Calculated properties

DFT (r2SCAN) predicts that Ti5ON4 (Immm) has a computed band gap E_g of 0.00 eV.
DFT (r2SCAN) gives La3Pd15Bi2 (P63/mmc) an average volume per atom of 18.1 Å³/atom.
DFT (r2SCAN) gives MnBe2P2 (P42/nmc) a theoretical density of 2.94 g cm⁻³, a ΔE vs. competing phases of 13 meV atom⁻¹ and a cohesion energy of 3.91 eV per atom.
DFT (r2SCAN) predicts that indium monotelluride (P63/mmc) has an E_f of -0.48 eV per atom. Measurements on InTe (I4/mcm) find a formation enthalpy of -17.2 kcal/mol (298 K).
HSE06 with spin-orbit coupling gives NaCuMgTe2 (P3m1) a computed band gap E_g of 1.73 eV.
DFT (r2SCAN) predicts that Ca2La3Ge3 (P63/mcm) has a shear modulus μ of 32 GPa and an E of 80 GPa.
r2SCAN+rVV10 predicts that K3TaTe4 (Cmc21) has an E_f of -0.93 eV per atom.
DFT (r2SCAN) predicts that Co4Ni4PtAl (Cmmm) has a magnetic moment per atom of 0.99 μ_B/atom.
PET-MAD, in a cluster expansion on structures that the potential relaxed and DFT didn't predicts that Cu18Au6TlTe (Amm2) (pair: Au Cu) has an E_ord (MLIP-CE) of 38 meV atom⁻¹.
r2SCAN+U gives Ni7Ga2O10 (P1) a maximum on-site magnetic moment of 1.68 μB, a magnetization of 0.00 T and a ferromagnetic stabilization energy relative to the lowest competing magnetic order of -71 meV per magnetic atom.
DFT (r2SCAN) gives ZrIrPt2 (P4/mmm) a bulk modulus B_0 of 258 GPa.
DFT (r2SCAN) predicts that ThU3C4 (Cmmm) has an E_f of -0.28 eV per atom.
r2SCAN+rVV10 gives indium arsenate (P2/c) a magnetic moment per atom of 0.00 μ_B/atom.
DFT (r2SCAN) predicts that rutile TaO2 (P42/mnm) has an average volume per atom of 11.7 Å³/atom. Experiment gives TaO2 (I41/a) a volume of 11.31 Å³/atom (diffraction).
DFT (r2SCAN) gives Hf3Cd2N2 (R-3m) a bulk modulus B_0 of 140 GPa.
DFT (PBEsol) predicts that Mg2TaN3 (P21/c) has a magnetic moment per atom of 0.00 μ_B/atom.
r2SCAN+rVV10 predicts that BaSrPdTiO6 (F-43m) has a magnetic moment per atom of 0.00 μ_B/atom.
DFT (r2SCAN) predicts that CsSc6Te8 (P-3) has an average volume per atom of 30.6 Å³/atom.
DFT (r2SCAN) gives α-lithium aluminate an E_f of -2.97 eV per atom. As measured, LiAlO2 (γ, P41212) has a formation enthalpy of -1188.7 kJ/mol (298.15 K, solution calorimetry).
hybrid DFT (HSE06) gives KSrBi(BO3)2 (P21/m) a computed smallest valence-to-conduction band separation at the same k-point of 4.42 eV.
DFT (r2SCAN) gives a BaY3Pt4(010) slab (Pmn21) an E_vac − E_F of 1.74 eV.
hybrid DFT (HSE06) predicts that half-Heusler NbRuSb (F-43m) has a computed band gap E_g of 1.02 eV.
DFT (r2SCAN) gives Hf5Pb2C3 (I4/mmm) an average volume per atom of 18.0 Å³/atom.
DFT (r2SCAN) gives Sc5Ni3 (P4/ncc) a bulk modulus B_0 of 85 GPa.